According to PBE+U, MnCo3B4O12 (R-3) has an enthalpy of formation of -2.10 eV/atom.
At the PBE+D3(BJ) level, WSSe (P-3m1) (+2.4% biaxial strain in the (0001) plane, other dimensions held) shows a strain energy per atom of 16.83 meV per atom and a mean in-plane stress (negative in compression) of 5.867 GPa.
According to DFT (PBEsol), CsCl-type InPd has a mean density of states in a window of roughly ±0.2 eV centred on E_F of 0.348 states/eV per atom, an average Fermi velocity of 10.01 10⁵ m/s and a melting temperature T_m of 1283 K. Experimentally, it has a melting point of 1558 K.
At the MACE-MPA-0 (machine-learned potential) level, sodium peroxide (NaO) (P-62m) ((11-20) plane strained biaxially by -1.6%) shows an atomic volume of 13.0 Å3/atom. Experiment gives unstrained NaO (P-62m) a volume of 12.40 Å³/atom (diffraction).
At the DFT (PBEsol) level, Al3GaZn2O8 (Cm) shows an enthalpy of formation of -2.36 eV/atom.
According to MACE-MPA-0+D3(BJ) (machine-learned potential), Sn2GeSe6 (P-31m) (-1.2% biaxial strain in the (0001) plane) has a strain energy per atom of 2.648 meV per atom and a mean in-plane stress (negative in compression) of -1.485 GPa.
According to DFT (PBE), C (Fd-3m) (+3% uniaxial strain along [001]) has a density of 3.413 g/cm³, a mean nearest-neighbour distance of 1.560 Å, a shortest C nearest-neighbour distance of 1.560 Å, a maximum first-shell C–neighbour separation r_max of 1.560 Å and an average Poisson strain of -0.269 %. Experimentally, unstrained C (diamond, Fd-3m) has a density of 3.52 g/cm³ (300 K).
According to DFT (PBEsol), WSi2 (Fm-3m) has an atomic volume of 16.6 Å3/atom. Experimentally, WSi2 (I4/mmm) has a volume of 13.48 Å³/atom (diffraction).